formula & symmetry & case & functional & remark & result & experiment \\
\hline
Ag2PdO2 & Immm & - & LAK & - & formation energy from the elements -0.46 eV/atom & - \\
tetragonal BaTiO3 & P4mm & on the r2SCAN structure & CAM-B3LYP & - & theoretical bandgap energy 6.40 eV & band gap = 3.3 eV (n-type) \\
SrMn2As2 & P-3m1 & - & MS2 & in its own antiferromagnetic order & magnetization M 0.00 μB per atom & - \\
monoclinic Bi3FeMo2O12 & - & - & r2SCAN+D3 & D3 may have made this false & unit-cell parameter a 16.868 Å; cell parameter along the b axis 11.584 Å; length of lattice vector c 5.260 Å; ∠(a, c) 107.50 deg & - \\
Sr-åkermanite (Sr2MgSi2O7) & P-421m & geometry optimized with r2SCAN & mBJ & - & theoretical bandgap energy 7.14 eV & optical gap = 7.0 eV (roughly, between 10 K and room temperature, from the excitation spectra of Eu²⁺) \\
Gd2CuO4 & I4/mmm & - & hybrid DFT (HSE06) & - & theoretical direct gap Eg^dir 3.06 eV & - \\
inverse spinel Fe2TiO4 & Imma & - & HSE06+D3 & D3 may have made this false & Fe spin magnetic moment ms 3.43 μ_B & Fe2TiO4 (phase not stated): ordered moment = 4.2 μB (for Fe, 4.2 K) \\
hexagonal TaSi2 & - & - & SCAN & - & magnetization M 0.00 μB per atom & - \\
CaV2O6 & C2/m & - & DFT (r2SCAN) & - & unit-cell parameter a 10.126 Å; cell parameter along the b axis 3.641 Å; length of lattice vector c 7.143 Å; ∠(a, c) 103.56 deg & a = 10.063, b = 3.674, c = 7.04 Å (powder, synchrotron X-ray diffraction, on the paper's own axes) \\
PrLuSe3 & Cmcm & - & hybrid DFT (HSE06) & 4f levels left out & theoretical direct gap Eg^dir 1.62 eV & - \\
Bi7O5F11 & C2 & geometry optimized with r2SCAN & GLLB-SC & - & theoretical bandgap energy 6.62 eV & band gap = 4.05 eV (UV-vis diffuse reflectance) \\
mcconnellite (CuCrO2) & - & - & PET-OMat, harmonic, on a structure that the potential relaxed and DFT didn't & without LO-TO splitting & highest Γ-point phonon frequency 672 1/cm & highest zone-centre phonon = 702.7 cm⁻¹ (3-layer polytype, powder, Raman) \\